When tetragonal ordered TaNiAl0.5In0.5 [P-4m2, no. 115] is calculated with hybrid DFT (HSE06), the stiffness matrix element C33 is 304.8 GPa, the stiffness matrix element C44 is 86.94 GPa, the ν (Hill average) is 0.265, the longitudinal sound velocity vl (polycrystalline) is 5.311 km/s, the transverse elastic wave velocity in the polycrystal is 3.003 km/s and the Debye characteristic temperature from elastic data is 390.4 K. We ran DFT (r2SCAN) on L21 TiCu2Al (+1.2% biaxial strain in the (111) plane) and found that its volume per atom is 14 Å³/atom. In experiments on unstrained TiCu2Al (Fm-3m), the volume is 13.66 Å³/atom (diffraction).